crystal; symmetry; case; functional; remark; result; observed
Sr6AsP2At3; C2/m; C2/m order with 33% unlike pairs; hybrid DFT (HSE06); -; total energy with respect to the C2/m configuration with 67% unlike-atom pairs 0.374 meV per atom; -
SmPt2Zn2; No. 123; -; PBEsol+U; -; "density of states within about 0.2 eV of the Fermi energy 1.117 states/eV per atom; DOS spin polarization near EF 61.84 %"; -
face-centered cubic Ir; -; -; DFT (PBEsol); -; "crystallographic density Dx 22.72 g cm⁻³; average nearest-neighbor distance ⟨dNN⟩ 2.708 Å; cell parameter a 3.830 Å; mean distance between the iridium site and the 12 closest atoms 2.708 Å"; density 22.56 g/cm³ (fcc, 293.15 K), a = 3.84 Å (fcc, 298 K)
Au2ZnGa3; No. 115; -; optB88-vdW; -; calculated bandgap 0.0 eV; -
ZnCdGe2P2As2; C2; +3% shear strain between [010] and [100]; DFT (PBEsol); -; "hole eff. mass (directional harmonic avg.) 0.092 m₀; strain energy 3.188 meV per atom; shear stress component 1.527 GPa"; -
Ti2Ir; I4/mcm; -; r²SCAN+rVV10; doubtful: it includes the strain energy of another functional's geometry; formation energy from the elements -0.6 eV atom⁻¹; -
Cu2ZnSnS4; No. 26; -; PET-OMat-S+D3(BJ) (machine-learned potential); -; cell volume per atom 20 Å^3/atom; Cu2ZnSnS4 (I-4): volume 20.02 Å³/atom (293 K, diffraction)
Ca3MgO; No. 221; -; DFT (LDA); -; density of states within about 0.2 eV of the Fermi energy 0.630 states/eV per atom; -
NaBe4As3; No. 123; -; BEEF-vdW; doubtful: the gap is so narrow that the bands may be inverted; hole eff. mass (directional harmonic avg.) 0.292 m₀; -
PbSnSe2; No. 2; -; rev-vdW-DF2; -; cell volume per atom 28 Å^3/atom; -
BaLaNiRuO6; No. 82; -; DFT (PBEsol); doubtful: a missing or small moment may come from starting with too little spin, or none; "density of states within about 0.2 eV of the Fermi energy 0.924 states/eV per atom; DOS spin polarization near EF 2.01 %; maximum local spin moment 1.203 μ_B"; -
Mg3HgZn3S7; No. 160; -; hybrid DFT (HSE06); -; calculated bandgap 2.3 eV; -
C12H12Br12; P-1; -; r²SCAN+rVV10; -; formation energy from the elements -0.1 eV atom⁻¹; -
Mn2NiGaN; No. 123; -; MACE-MPA-0 (machine-learned potential); -; "G_Hill 70.31 GPa; polycrystalline Young's modulus (Hill) 180.7 GPa; elastic constant C11 233.7 GPa; elastic constant C12 55.83 GPa; elastic constant C13 101.1 GPa; elastic constant C33 302.8 GPa"; -
RbLiSe; No. 129; -2.4% [100] uniaxial strain; PET-OMat-S+D3(BJ) (machine-learned potential); without LO-TO splitting; maximum zone-center phonon frequency (no LO-TO splitting) 366 1/cm; -
YCo; Cmcm; -3% uniaxial strain along [100]; WC; -; "density of states within about 0.2 eV of the Fermi energy 0.883 states/eV per atom; mean Fermi speed 1.708 10⁵ m/s; strain energy 3.097 meV per atom; tension-positive uniaxial stress -1.734 GPa"; -
Ga2B2P3Sb; R3m; +4.5% biaxial strain in the (0001) plane, other dimensions held; hybrid DFT (HSE06); -; CBM effective mass 0.20 m₀; -
FeNi3Ag; No. 63; -; DFT (PBEsol); -; "polycrystalline longitudinal sound velocity 5.547 km/s; isotropic aggregate VS 2.814 km/s; elastic-constant Debye temperature TD 411.9 K"; -
W3S2Se2Te2; P3m1; at 1.5 GPa; TASK; -; calculated minimum vertical band gap 1.750 eV; -
Bi4Te4SeS; P2/m; -; rev-vdW-DF2; -; calculated minimum vertical band gap 0.149 eV; -
Nb5Si3; No. 140; -1.5% [100] uniaxial strain; PET-OMAD-S (machine-learned potential); -; cell volume per atom 16 Å^3/atom; unstrained Nb5Si3 (I4/mcm): volume 16.03 Å³/atom (diffraction)
In2GaSb3; No. 12; -; PET-OMat-S (machine-learned potential); -; cell volume per atom 28 Å^3/atom; -
Rb2CaZn2S4; C2/m; -; DFT (r2SCAN); without LO-TO splitting; maximum zone-center phonon frequency (no LO-TO splitting) 331 1/cm; -
Ag2TeCl6; No. 148; biaxially strained by -1% in the (11-20) plane; TASK; -; calculated minimum vertical band gap 3.178 eV; -